Measurements on SnSe2 (P-3m1) find a volume of 25.64 Å³/atom (diffraction). When SnSe$_2$ (space group I-42d, tetragonal) is calculated with GGA-PBEsol, the atomic volume is 30.2 Å^3/atom.
When Y2In2GaN5 (space group R-3m) is calculated with CHGNet 0.3.0 (machine-learned potential), the lowest zone-center optical phonon frequency (negative if imaginary) is -200.5 cm⁻¹.
We ran MACE-MPA-0 (machine-learned potential) on YSi$_2$Ge$_2$ (space group P-3m1, trigonal) and found that its C11 is 65.98 GPa, its C12 is 81.05 GPa, its C13 is 52.08 GPa, its C33 is 110.4 GPa and its C44 is 43.41 GPa.
We ran LDA on AlAsS$_3$Se (space group P1, triclinic) and found that its directionally averaged hole effective mass (harmonic mean) is 0.853 mₑ.